First-principles data

With GGA-PBE, we obtain for Fe6GaSn (P-6m2) (at 2.5 GPa) a lattice parameter a of 5.286 Å, a c of 4.251 Å, a crystal density of 8.450 g cm⁻³, a mean distance to the closest neighbouring atom of 2.525 Å, a min. Fe–1NN distance of 2.441 Å and a maximum distance from Fe to its first-shell neighbors of 2.845 Å.

Calculations on ordered CoPdSi0.5Ge0.5 (P3m1) with PET-OMat-S (machine-learned potential) (remark: doubtful: it relaxed to a cell whose proportions differ from the given one's by over 8%) yield a min. optical phonon freq. at Γ (imag. as negative) of 113.2 cm-1.

Calculations on NiAs-type magnesium telluride with r²SCAN yield a volume of 26.3 A^3/atom. In the lab, MgTe (P63mc) shows a volume of 32.42 Å³/atom (diffraction).

With GGA-PBEsol, we obtain for lithium bismuthate (C2/m) (remark: doubtful) an ε∞ (isotropic average) of 4.677 and an isotropically averaged refractive index n(λ → ∞) of 2.163.